DFT results

- BN (P-6m2), neutral boron interstitial, under -3% of biaxial strain in the (0001) plane, 36-atom cell: rev-vdW-DF2 calculated maximum bandgap in the neighbourhood of the Fermi energy 0.992 eV, calculated highest occupied to lowest unoccupied eigenvalue gap 0.722 eV [measured: undoped BN (P-6m2): optical gap 6.04 eV (deep-UV cryogenic micro-photoluminescence of the exciton)]
- In2GaSb3 (I-4m2), (100) surface, 6.9 Å film: DFT (PBE) calculated Eg (direct) 0.356 eV
- Mg₆TeSe₅ (P31m): DFT (PBEsol) bulk modulus B0 46 GPa
- Pd₄Te₃S₅ (R3): PET-OMat-S (machine-learned potential) (remark: doubtful: the cell and its end members may not have kept one structure) ΔH_mix relative to PdTe₂ (Pa-3) and PdS₂ (Pa-3) 69.36 meV/atom